{"compound": "carbon ditelluride", "space_group": "P4₂/mnm, tetragonal", "method": "M08-SO", "calculated energy band gap [eV]": 2.6}
{"compound": "Rb₂Na₂AuBr₂Cl", "space_group": "P2/m, monoclinic", "method": "r2SCAN", "mean atomic volume [Å³ per atom]": 34}
{"compound": "FePd₄In₅", "space_group": "P4/mmm, tetragonal", "method": "SevenNet-l3i5 (machine-learned potential)", "mean atomic volume [Å³ per atom]": 18}
{"compound": "MnAlPb", "space_group": "P4/nmm, tetragonal", "method": "PBEsol+DMFT", "highest long-lived on-site d-electron moment in the paramagnetic (PM) phase [μB]": 2.460, "largest unscreened (instantaneous) d-shell local moment [μB]": 2.918}
{"compound": "CaCu₂Ga", "space_group": "R-3m, rhombohedral", "method": "r2SCAN", "bulk elastic modulus [GPa]": 63}
{"compound": "NbRu₂Al", "space_group": "P4/mmm, tetragonal", "method": "rSCAN", "near-Fermi-level density of states (DOS, window half-width ≈ 0.2 eV) [states/eV per atom]": 0.306, "⟨v_F⟩ [10⁵ m/s]": 4.487}
{"compound": "2H-molybdenum ditelluride", "space_group": "P6₃/mmc, hexagonal", "system": "+1.5% shear, axes [11-20] and [0001]", "experiment": "MoTe2 (P63/mmc): smallest direct gap 1.06 eV (roughly, as the A exciton's energy, at an unstated temperature, by spectroscopic ellipsometry, on exfoliated multilayer flakes)", "method": "LDA", "calculated direct band gap [eV]": 0.987}
{"compound": "rocksalt barium monoxide", "system": "+4.5% shear, axes [001] and [110]", "method": "LDA", "remark": "doubtful", "hole effective mass m_h* harmonically averaged over directions [m_e]": 0.928}
{"compound": "WAs2", "space_group": "C2/m", "system": "+2.4% biaxial strain in the (100) plane, other dimensions held", "method": "HSE06", "calculated energy band gap [eV]": 0.0}
{"compound": "Heusler TiCo₂Sn", "space_group": "Fm-3m, cubic", "system": "+3% (110) biaxial strain", "experiment": "unstrained TiCo2Sn (Fm-3m): volume 13.91 Å³/atom (diffraction)", "method": "PBEsol", "mean atomic volume [Å³ per atom]": 14}
{"compound": "In₂GeS₄", "space_group": "I-4m2, tetragonal", "method": "LAK", "near-Fermi-level density of states (DOS, window half-width ≈ 0.2 eV) [states/eV per atom]": 0.096}
{"compound": "BaPb₂O₃", "space_group": "C2/c, monoclinic", "system": "at p = 2 GPa", "method": "HSE06", "calculated direct band gap [eV]": 2.777, "median of the optical transition energies [eV]": 6.213}
{"compound": "FeCo3N", "space_group": "Pm-3m", "system": "+1.2% uniaxial strain along [110]", "method": "PBEsol", "magnetic moment [μB per atom]": 1.5}
{"compound": "Fe₄CoIn₂", "space_group": "R-3m, rhombohedral", "method": "PBEsol+DMFT", "highest long-lived on-site d-electron moment in the paramagnetic (PM) phase [μB]": 2.161, "largest unscreened (instantaneous) d-shell local moment [μB]": 2.518}
{"compound": "In₃Au₂P₅", "space_group": "P4/mmm, tetragonal", "system": "at the lattice parameters of In₃Ga₂P₅", "method": "r2SCAN", "average nearest-neighbor distance [Å]": 2.477, "avg. NN distance at the Au site (5 neighbors) [Å]": 2.590}
{"compound": "Cr₂Ru₃Sn", "space_group": "P4/mmm, tetragonal", "method": "WC", "near-Fermi-level density of states (DOS, window half-width ≈ 0.2 eV) [states/eV per atom]": 1.163, "spin polarization near the Fermi level [%]": 11.66, "maximum local spin moment [μB]": 0.937}